Calculated properties

Crystal; Symmetry; Case; Theory; Remark; Result; measured
BeSe; P4/nmm; +1% uniaxial strain along [100]; DFT (LDA); -; volume 18 Å³ per atom; -
Cd2Zr2Zn; I4/mmm, no. 139; on the lattice of Mg2Zr2Zn; N12; -; density of states within about 0.2 eV of the Fermi level 0.696 states/eV per atom; -
KTl2TaSe4; I-42m, no. 121; -; DFT-r2SCAN; -; hole mass (harmonic mean over directions) 0.596 m_e; -
ordered Zn0.5Hg0.5Se; Cm, no. 8; +2% uniaxial strain along [001]; DFT (LDA); -; "energy relative to the unstrained cell 1.805 meV/atom; uniaxial stress, positive in tension 1.186 GPa"; -
Cs2OsO2F4; C2/m; -2.4% uniaxial strain along [001]; DFT-PBEsol; -; theoretical smallest direct gap 1.187 eV; -
B2 RuAl; -; -; AM05; -; density of states within about 0.4 eV of the Fermi level 0.774 states/eV per atom; -
CdHg6S7; R3m, no. 160; -; Stillinger-Weber (force field); -; lowest optical phonon at the zone centre (negative if imaginary) 24.43 cm⁻¹; -
Sc3Rh3FeCo2Cd3; Imm2, no. 44; -; DFT-r2SCAN; doubtful: it relaxed to a cell whose proportions differ from the given one's by over 8%; formation energy -0.3 eV per atom; -
VNb6In; Pm-3; -; DFT-HSE06; -; theoretical band gap 0.0 eV; -
Bi2OS2; P4/nmm, no. 129; -; DFT (LDA); -; theoretical smallest direct gap 0.809 eV; band gap 0.99 eV (tetragonal layered, CeOBiS2 type, powder, diffuse reflectance)
NbNi2In; P4/mmm, no. 123; -; SevenNet-0 (machine-learned potential); -; formation energy -0.2 eV per atom; -
Cs5F4Cl; C2/m, no. 12; -; DFT-PBEsol; without LO-TO splitting; highest zone-center phonon 195 cm⁻¹; -
CaBeF4; I41/a, no. 88; +1.8% shear strain between [110] and [001]; DFT-r2SCAN; -; "energy relative to the unstrained cell 0.530 meV/atom; shear stress 0.872 GPa"; -
In5AlSb4As2; P3m1, no. 156; -; TASK; doubtful: the gap is so narrow that the bands may be crossed or inverted; theoretical smallest direct gap 0.038 eV; -
Lu3ScSe3O4; Amm2, no. 38; -; DFT-PBEsol; -; volume 16 Å³ per atom; -
In5N2PAs2; R3m, no. 160; -; rVV10; -; density of states within about 0.2 eV of the Fermi level 0.088 states/eV per atom; -